DFT results

BeNH2Br [P2221] was studied in r²SCAN+rVV10, where its calculated electronic band gap of an unsupported layer equals 5.90 eV. MnHgS2 [R3m] was studied in r2SCAN, where its maximum atomic magnetic moment μ_max equals 4.18 Bohr magnetons, its saturation magnetization equals 0.00 T and its ferromagnetic stabilization energy relative to the lowest competing magnetic order equals -81 meV per magnetic atom. Within r²SCAN+U, MnKCl2F [P4/mmm] is found to have a V/N of 22 Å³/atom. Within r2SCAN, Na2ZnSiO4 [Pc] is found to have a V/N of 12 Å³/atom. When it is measured, the volume is 12.51 Å³/atom (diffraction). VTi2O5 [C2/c] was studied in r²SCAN+U, where its net magnetic moment μ equals 0.0 Bohr magnetons per atom. Within rev-vdW-DF2, GeAs4Te7 [P3m1] is found to have a net magnetic moment μ of 0.0 Bohr magnetons per atom. RbTl4F5 [I-4] was studied in PBE0, where its V/N equals 28 Å³/atom. Np2TlO6 [P4bm] was studied in r2SCAN (remark: the magnetic order is undecided), where its maximum atomic magnetic moment μ_max equals 1.62 Bohr magnetons, its saturation magnetization equals 0.00 T and its ferromagnetic stabilization energy relative to the lowest competing magnetic order equals -0.1 meV per magnetic atom.